Computed values

rhombohedral ScSbSe2Te (R3m, #160) by LDA -> average volume per atom 25.7 A^3/atom
rhombohedral ordered In0.4Ga0.2Al0.4As (R3m, #160) by PBE -> C44 28.13 GPa
rhombohedral Sb2Se3 (R-3m, #166), 2D sheet, 2-layer-thick film by optB88-vdW -> valence band maximum below the vacuum level 5.41 eV; vs measured: Sb2Se3 (orthorhombic, Pbnm setting, Pnma): ionisation energy 5.13 eV ((100) face, XPS valence band edge and secondary electron cut-off)
SiGe (Pm), neutral Si-on-Ge antisite (site 3 of 4), 32-atom cell, Ge-rich by PET-OMat-S (machine-learned potential) -> ΔEf -0.06 eV
CdSiAs2, (11-20) slab, approximately 8 Å thick, indexed in the ordered unit cell, with Bi on the outermost As sites by HSEsol -> calculated band gap 0.68 eV
trigonal B6N3AsP2 (P31m, #157) by PET-OMat-S (machine-learned potential) -> G_VRH 146.5 GPa, E_VRH 353.2 GPa, highest Gamma-point phonon wavenumber of the calculated cell 949.0 cm^-1, E_mix (ref. B2NP and B2NAs, both P3m1) 0.037 meV atom⁻¹
rhombohedral ordered Mg0.2Zn0.8S(11-20) slab (R3m, #160), 3.8 Å slab by PBEsol+D3(BJ) -> electron affinity 2.82 eV
trigonal SnO2 (P3_121, #152) by LDA -> average volume per atom 15.4 A^3/atom; vs measured: SnO2 (P42/mnm): volume 11.92 Å³/atom (diffraction)
trigonal ordered Mg0.5Zn0.5Se (P3m1, #156) by PET-MAD-S 1.6 (machine-learned potential) -> G_VRH 21.55 GPa, E_VRH 56.88 GPa, C11 83.06 GPa, C12 38.87 GPa, C13 33.31 GPa, C33 97.22 GPa
cubic LiF (Fm-3m, #225) by LDA -> ⟨ε∞⟩ 2.094, orientationally averaged refractive index in the long-wavelength limit 1.447, double refraction (ne − no) 0.000; vs measured: electronic permittivity 1.92, refractive index 1.3921 (at 589.3 nm, 294 K)
fcc Pt(001) slab, 11.9 Å slab by MS2 (remark: doubtful: it includes the strain energy of another functional's geometry) -> γ_surf 2.37 J/m²; vs measured: Pt (Fm-3m): mean surface energy 2.49 J/m² (by extrapolating the liquid's surface tension to 0 K)
anatase-type ZrO2 (I41/amd), Y substituting for Zr, 1 in 10 by PBEsol -> a 4.030 Å, c-axis lattice parameter 10.70 Å, average bond length at the dopant site (6 nearest neighbors) 2.223 Å, relative variation of the volume per atom 2.039 %
ε-Au3In, Ga_In center, with 25% gallium by revTPSS (remark: doubtful) -> density of states within about 0.4 eV of the Fermi energy 0.321 states/eV per atom
tetragonal Ga3P2As(100) slab (I-4m2, #119), 7.7 Å slab by LDA -> nearest-neighbor distance averaged over all atoms 2.331 Å, film thickness t from the outermost nuclear positions 6.333 Å, minimum distance between any two atoms 2.302 Å
orthorhombic Ti3VO8 (Cmmm, #65), Sc_Ti center (site 1 of 2), sublattice concentration 1/6 by vdW-DF-cx (remark: doubtful) -> density of states within about 0.4 eV of the Fermi energy 0.203 states/eV per atom, spin polarization near EF 70.15 %
SnZn4O5 (I-4) by mBJ -> calculated band gap 1.76 eV
monoclinic Cd2P3I (C2/c, #15) by PET-OMat-S (machine-learned potential) -> formation energy per atom -0.26 eV atom⁻¹
As2Se3, 2D sheet by HSEsol -> calculated maximum gap around the Fermi energy 2.123 eV, calculated energy gap between occupied and unoccupied states 2.123 eV
Ge3Si3N8 (P31c) by PBE+D3(BJ) (remark: doubtful: it includes the strain energy of another functional's geometry) -> formation energy per atom -0.61 eV atom⁻¹
rhombohedral ScInAlGaO6 (R3, #146) by HSEsol -> calculated band gap 4.70 eV
SnWO5 (Pm), Ta substituting for W (site 1 of 2), 1 in 4 by r2SCAN -> a 6.303 Å, cell parameter along the b axis 3.808 Å, c-axis lattice parameter 7.518 Å, average bond length at the dopant site (6 nearest neighbors) 2.003 Å, relative variation of the volume per atom 0.625 %
Rb2GeS3 (C2/m), Br substituting for S (site 1 of 3), 5.56% Br by AM05 -> calculated maximum gap around the Fermi energy 1.026 eV, calculated energy gap between occupied and unoccupied states 0.297 eV
hexagonal Laves phase TaCr2, H_i× center, Ta-rich case, periodic cell with 36 atoms by PET-OMat-S (machine-learned potential) -> ΔEf 0.09 eV
AuIn2 (Fm-3m), (110) surface, 6.9 Å film by PBEsol -> calculated band gap 0.00 eV; vs measured: bulk AuIn2 (Fm-3m): band gap 0 eV (a metal, no gap)
monoclinic Sn3SeTe2(010) slab (C2/m, #12), 6.6 Å slab by LDA -> work function 4.43 eV
monoclinic Ga2AlAs3 (Cm, #8), S_As center (site 5 of 6), with 8.33% sulfur by PBE (remark: doubtful) -> net μ_spin per cell 0.002 μB, maximum local spin moment 0.000 μB
GeAsSe, Se_Ge× center (site 1 of 2) in a sheet, 24-atom supercell, referenced to the pure elements by PET-OMat-S+D3(BJ) (machine-learned potential) -> ΔEf 1.82 eV
monoclinic Hf2TaS5Se (Cm, #8), 2D sheet, 1 monolayer by PBE+D3(BJ) -> formation energy per atom -1.32 eV atom⁻¹
monoclinic Sc3GaBAlN6 (Cm, #8) by B3LYP -> calculated band gap 3.60 eV
trigonal Sc2Ge2S5 (P-3m1, #164), 2D sheet, 2-layer-thick film by LDA -> electron affinity 5.31 eV
hexagonal TiMoSi2(010) slab (P-6m2, #187), 4.4 Å slab by LDA (remark: doubtful: it includes the strain energy of another functional's geometry) -> γ_surf 2.33 J/m²
monoclinic ordered Hf0.25Zr0.5Ti0.25N (P2/m, #10) by WC -> density of states within about 0.4 eV of the Fermi energy 0.371 states/eV per atom